Computed values

Calculations on an isolated sheet of CrTe2I in C2/m (layer number N = 1) with r2SCAN+D3(BJ) yield a mean nearest-neighbor separation of 2.745 Å, a thickness between the outermost atoms of 5.459 Å, an a of 3.924 Å and a b of 9.443 Å.
Calculations on Au7Pd5 in C2/m with PET-OMat-S (machine-learned potential) yield a bulk elastic modulus of 150 GPa.
With LDA, we obtain for substitutional copper on the nickel site in nickel(II) selenide in R-3m (site fraction 1/14) (remark: doubtful: it includes the strain energy of another functional's geometry) a substitution energy E_sub of 0.4 eV.
Calculations on a neutral strontium self-interstitial in GaZnAu2Sr in I-4m2 (25-atom simulation cell) with vdW-DF-C09 yield a near-Fermi-level density of states (DOS, window half-width ≈ 0.4 eV) of 0.388 states/eV per atom.
With HSE, we obtain for the (010) surface of InBNP in Cm (7.5 Å film) a calculated direct band gap of 1.331 eV.
With r²SCAN, we obtain for Bi substituting for Sb in In3Ga3As5Sb in Pmm2 (1 in 4) a substitution energy E_sub of 0.5 eV.
With HSEsol, we obtain for a slab cut parallel to the (010) plane of Cu2Ba3O5 (slab thickness of about 8 Å, indexed in the ordered cell, Ba atoms nearest the surface replaced with Pb) a maximum spin magnetic moment on a single atom of 0.386 μB.
With PBEsol+D3, we obtain for a (100) slab of Zn2MgSe3 in I-4m2 (6.1-Å-thick slab) a calculated direct band gap of 2.269 eV.
With SCAN, we obtain for AuAlSe2 in I-42d a calculated band-gap energy of 0.5 eV.
Calculations on a (001) slab of TlBeBr3 in C2/m (21.7-Å-thick slab) with LDA yield an ionization potential of 6.6 eV.
With HSE, we obtain for Pd5Na10S9O in Cm (dopants close together) (remark: doubtful: the reference from which the result counts may be unsound) a pair interaction energy (negative = attractive) of -0.343 eV.
With HSE, we obtain for a neutral interstitial oxygen atom in Al3NiPtCoZr3 in P3 (27-atom simulation cell) a near-Fermi-level density of states (DOS, window half-width ≈ 0.4 eV) of 0.320 states/eV per atom.
Calculations on Co3IrSc2 in R-3m with r²SCAN yield a near-Fermi-level density of states (DOS, window half-width ≈ 0.4 eV) of 1.196 states/eV per atom.
Calculations on IrScLiSb in F-43m with GGA-PBEsol yield a bulk elastic modulus of 132 GPa.
With GGA-PBEsol, we obtain for a (100) slab of Al2Ni2Y in I4/mmm (8.1-Å-thick slab) a work function φ of 4.1 eV.
Calculations on a neutral N vacancy (next to 2 Al) in In2Al3N5 in C2 (30-atom cell, from the pure elements) with LDA (remark: doubtful: it includes the strain energy of another functional's geometry) yield a defect formation energy of 4.3 eV.
As measured, AuTe2Cl (Cmcm) has a volume of 26.16 Å³/atom (diffraction). With rVV10, we obtain for AuTe2Cl in P1 an average volume per atom of 29 Å³/atom.
Calculations on an isolated sheet of Sb2AsSe2 in C2/m (N = 2 layers) with r2SCAN+D3(BJ) yield a cleavage energy E_cl of 0.5 J/m2.
With AM05, we obtain for VNb2Ta2N5 in P-6m2 a near-Fermi-level density of states (DOS, window half-width ≈ 0.4 eV) of 0.152 states/eV per atom.
With HSE, we obtain for a (10-10) slab of kotulskite (palladium monotelluride) (7.2-Å-thick slab) (remark: doubtful) a work function φ of 4.9 eV.
Calculations on MnW2Ti in F-43m with GGA-PBEsol yield a lowest zone-center optical phonon frequency (negative if imaginary) of 191.8 1/cm.
With AM05, we obtain for a neutral Te interstitial in CaMo6Te6 in P-6 (26-atom cell) (remark: doubtful: the moment doesn't fit the electron count, so bands are partly filled on this k-mesh) a total spin magnetic moment of the cell of 0.992 μB and a maximum spin magnetic moment on a single atom of 0.261 μB.
Calculations on the (101) surface of Ir5Pt in P4/mmm (10.6 Å film) with GGA-PBEsol yield a calculated band-gap energy of 0.0 eV.
With r²SCAN, we obtain for V substituting for Mn in ZrTi3Mn2 in P4/mmm (1 in 8) a near-Fermi-level density of states (DOS, window half-width ≈ 0.4 eV) of 0.996 states/eV per atom, a spin polarisation in the vicinity of the Fermi level of -28.85 %, a total spin magnetic moment of the cell of 5.247 μB and a maximum spin magnetic moment on a single atom of 2.866 μB.
Calculations on SnRh2Ti in I4/mmm with GGA-PBEsol yield a near-Fermi-level density of states (DOS, window half-width ≈ 0.4 eV) of 0.601 states/eV per atom.
With r²SCAN, we obtain for a slab cut parallel to the (100) plane of In4Cu2Au (slab thickness of about 11 Å, indexed in the ordered cell, In atoms nearest the surface replaced with Cd) a near-Fermi-level density of states (DOS, window half-width ≈ 0.2 eV) of 0.395 states/eV per atom.
Calculations on CaAgGe2 in Pnma with r²SCAN yield an average volume per atom of 21 Å³/atom.
Calculations on a neutral missing bromine atom (2-fold site) in tellurium tetrabromide in C2/c (30-atom host supercell, Te-rich regime) with r2SCAN+rVV10 (remark: doubtful: it includes the strain energy of another functional's geometry) yield a defect formation energy of 1.0 eV.
In experiments on undoped CuYTe2 (low-temperature trigonal, P-3m1), the band gap is 0.6 eV (ceramic). With AM05, we obtain for substitutional silver on the copper site in CuYTe2 in P2/m (doped with 25% silver) a calculated maximum gap around the Fermi energy of 0.359 eV and a calculated energy gap between occupied and unoccupied states of 0.359 eV.
With PET-MAD-S 1.6 (machine-learned potential), we obtain for a (100) slab of Pt2IrLa3 in C2/m (13.7-Å-thick slab) a surface formation energy of 1.1 J/m2.
With HSE, we obtain for a neutral missing strontium atom (8-fold site) in Ti2Sr2O5 in P4/mmm (36-atom cell, chemical potentials of the pure elements) (remark: doubtful: it includes the strain energy of another functional's geometry) a defect formation energy of 3.2 eV.
With GGA-PBEsol, we obtain for a (101) slab of Pt2Rh5 in I4/mmm (8.0-Å-thick slab) a surface formation energy of 2.7 J/m2.